zinc telluride ZnTe (F-43m)
functional: BLYP
calculated least direct gap: 0.68 eV
experiment: band gap = 2.26 eV

strontium copper oxide SrCu2O2 (I4_1/amd), structure relaxed at the r²SCAN level
functional: TASK
calculated least direct gap: 2.37 eV
experiment: band gap = 3.3 eV (tetragonal, direct)

K3YF6 (P21/c)
functional: revTPSS
calculated least direct gap: 7.00 eV

LaOBr (P4/nmm), structure relaxed at the r²SCAN level
functional: HSE06
calculated least direct gap: 5.30 eV
experiment: optical gap = 5.35 eV (powder, diffuse reflectance edge)

Pb4V2O4(Se2O5)(SeO3)4 (Fdd2)
functional: r²SCANh
calculated least direct gap: 3.38 eV

zirconium selenide ZrSe3 (P2_1/m), lattice parameters and atomic positions from r2SCAN+rVV10
functional: B3LYP
calculated least direct gap: 1.79 eV

CaAlSiN3 (Cc), on the r2SCAN structure
functional: DD-RSH-CAM
calculated least direct gap: 5.77 eV
experiment: CaAlSiN3 (orthorhombic, Cmc21): band gap = 4.91 eV

barium mercury selenide BaHgSe2 (Pmc2_1), lattice parameters and atomic positions from r2SCAN+rVV10
functional: CAM-B3LYP
calculated least direct gap: 3.99 eV
experiment: band gap = 1.56 eV (optical diffuse reflectance spectroscopy)